Calculated properties

r²SCAN gives cubic HfMo$_2$ (space group #227) a ΔE$_f$ of -0.17 eV per atom. When HfMo2 (Fd-3m) is measured, the formation enthalpy is -19.2 kJ/mol, or -0.06633 eV/atom (powder, high-temperature direct synthesis calorimetry).
r²SCAN, with independent particles predicts that rhombohedral Sc$_3$Rh$_4$Hg (space group #166) has a thin-film extinction coefficient (k) at λ = 193 nm of 2.23, a real part of the film's complex refractive index at 193 nm of 1.04 and a film thickness required to reach an optical density of 3 at 193 nm of 50 nm.
r²SCAN+rVV10 predicts that Na2ZnSiO4 (space group Pc) has a D$_{calc}$ of 3.43 g/cm3, an energy relative to the most stable decomposition products of -18 meV atom⁻¹ and an energy of cohesion of 4.89 eV per atom. Experimentally, it has a density of 3.4 g/cm³ (single crystal).
r²SCAN+U, at 300 K with vibrations gives triclinic CaV$_3$O$_8$ (space group #2) a finite-temperature volume V at 300 K (r²SCAN+U, vibrations included) of 12.67 Å^3/atom.
r²SCAN predicts that cubic YIn$_7$ (space group #225) has an electrical resistivity of a square nanowire 8 nm wide at 300 K (r2SCAN) of 42.1 micro-ohm cm.
r²SCAN+rVV10, for the best-conducting or the mean polarisation gives Mn3Pd7 (space group Cmmm) (remark: above a zero of ε1 at 1.79 eV that is too damped to count) a lowest plasmon energy for the most conductive or the average polarisation of 8.26 eV.
Meep, on r²SCAN gives monoclinic YHf$_3$N$_4$ (space group #12) an extinction ratio of the wire grid at 365 nm of 3.3 dB and a TM transmittance of the wire-grid polarizer at 365 nm of 68 %.
r²SCAN predicts that tetragonal PrNdSb (space group #139) has an atomic volume of 31.4 Å^3/atom.